Computed values

[GGA-PBEsol] Be1 Fe1 Ni2 (space group P4/mmm), (001) plane strained biaxially by +0.75%: D(E) averaged from about 0.2 eV below to about 0.2 eV above E_F = 0.542 states/eV per atom, spin polarisation of the electronic states near the Fermi level = -21.65 %, largest local spin magnetic moment μ_spin = 2.630 μ_B
[HSE06] Cd5 Hg1 S3 Te3 (space group P3m1): calculated min. direct gap = 0.437 eV
[GGA-PBEsol] theta-aluminum(III) oxide, external pressure of 5 GPa: average volume per atom = 9.3 Å3/atom [measured: Al2O3 (C2/m) at ambient pressure: volume = 9.37 Å³/atom (diffraction)]
[MACE-MPA-0 (machine-learned potential)] Cs2 O6 S1 Se1 Zn1 (space group R-3m), R-3m-ordered, unlike-pair fraction 100%: ω_max(Γ) of the simulation cell = 848.0 cm-1, configurational energy (R3m ordering taken as zero) = 0.981 meV atom⁻¹
[GGA-PBEsol] Pt3Fe5 (space group P4mm), at 12 GPa: magnetic moment = 1.62 Bohr magnetons per atom
[GGA-PBEsol] Ni4 Re1 (space group I4/m) (remark: without LO-TO splitting): maximum zone-center phonon frequency (no LO-TO splitting) = 285 cm-1
[GGA-PBEsol] Mg1 O2 Zn1 (space group Cm): unit-cell edge length a = 11.75 angstrom, lattice parameter b = 3.267 angstrom, c lattice constant = 7.616 angstrom, calculated density = 4.270 g/cc, average nearest-neighbor distance = 1.968 angstrom, conventional-cell β = 103.8 deg
[PBE0@PBE] Al2 La1 O6 Y1 (space group R32): calculated band gap E_g = 7.40 eV
[GGA-PBEsol] marcasite-type ruthenium diphosphide, (100) plane strained biaxially by +3%: unit-cell edge length a = 5.006 angstrom, lattice parameter b = 6.045 angstrom, c lattice constant = 2.947 angstrom, calculated density = 6.071 g/cc, average nearest-neighbor distance = 2.293 angstrom, shortest Ru nearest-neighbour distance = 2.377 angstrom [measured: RuP2 (Pnnm): a = 5.117, b = 5.891, c = 2.871 Å (diffraction, on the paper's own axes); unstrained RuP2 (Pnnm): density = 6.261 g/cm³ (x-ray)]
[r²SCAN] AuCuSbBi (space group P3m1) (remark: doubtful): ⟨v_F⟩ = 8.124 10⁵ m/s
[HSEsol] Al3 C3 Sc1 (space group P6₃/mmc), (0001) plane strained biaxially by +1.5%: calculated band gap E_g = 0.59 eV
[SevenNet-l3i5 (machine-learned potential)] As2 Ba1 Co1 Cu1 (space group F222): VRH shear modulus G = 17.87 GPa, E_Hill = 48.64 GPa, isotropic Poisson ratio (VRH) = 0.361, polycrystalline longitudinal sound velocity = 3.525 km/s, aggregate shear-wave velocity V_S = 1.646 km/s, θ_D from the mean sound velocity = 201.2 K
[GGA-PBEsol] CdPbSSe (space group R3m), +1% biaxial strain in the (11-20) plane: unit-cell edge length a = 4.096 angstrom, c lattice constant = 20.12 angstrom, calculated density = 7.412 g/cc, average nearest-neighbor distance = 2.811 angstrom, shortest Pb nearest-neighbour distance = 2.967 angstrom, maximum first-shell Pb–neighbour separation r_max = 3.021 angstrom
[GGA-PBE] NiAl2 (space group P21/m): unit-cell edge length a = 4.464 angstrom, lattice parameter b = 2.805 angstrom, c lattice constant = 6.580 angstrom, calculated density = 4.545 g/cc, average nearest-neighbor distance = 2.501 angstrom, conventional-cell β = 92.54 deg
[GGA-PBEsol] pyrite platinum diphosphide: c44 = 99.65 GPa, isotropic Poisson ratio (VRH) = 0.237, polycrystalline longitudinal sound velocity = 6.272 km/s, aggregate shear-wave velocity V_S = 3.680 km/s, θ_D from the mean sound velocity = 488.4 K
[GGA-PBEsol] ditantalum pentoxide (space group Cmmm): unit-cell edge length a = 3.839 angstrom, lattice parameter b = 13.01 angstrom, c lattice constant = 3.860 angstrom, calculated density = 7.613 g/cc, average nearest-neighbor distance = 1.933 angstrom [measured: Ta2O5 (β, orthorhombic): density = 8.18 g/cm³]
[PET-OMat-S (machine-learned potential)] Ti2Pt2GeSi (space group P-4m2): average volume per atom = 17.5 Å3/atom
[r²SCAN+D3(BJ)] Al3 B5 N8 (space group P3m1), external pressure of 3 GPa: volume change = -5.860 %
[PBE+U] Eu2 Pt2 Sn1 (space group P4/mbm): largest local spin magnetic moment μ_spin = 6.720 μ_B
[HSE06@PBE] InAl5N6 (space group P3m1), +1.8% shear strain between [0001] and [11-20]: calculated band gap E_g = 2.62 eV
[MACE-MPA-0 (machine-learned potential)] C4 Mo1 W3 (space group Imm2), ε = +1.5% along [100], all other strain components zero: energy relative to the unstrained structure = 5.252 meV atom⁻¹, axial stress under uniaxial loading (tensile positive) = 10.73 GPa
[PET-OMat-S (machine-learned potential)] C1 Ge3 (space group P-3m1): VRH shear modulus G = 44.36 GPa, E_Hill = 109.5 GPa, c11 = 114.5 GPa, c12 = 23.52 GPa, c13 = 46.25 GPa, c33 = 181.0 GPa
[PBE+U] Eu2Pd3P5 (space group Ibam): average volume per atom = 18.1 Å3/atom
[PET-OMat-S (machine-learned potential)] Au3 In4 Sn2 (space group P-3m1), P-3m1-ordered, unlike-pair fraction 33%: ΔE_f = -0.22 eV per atom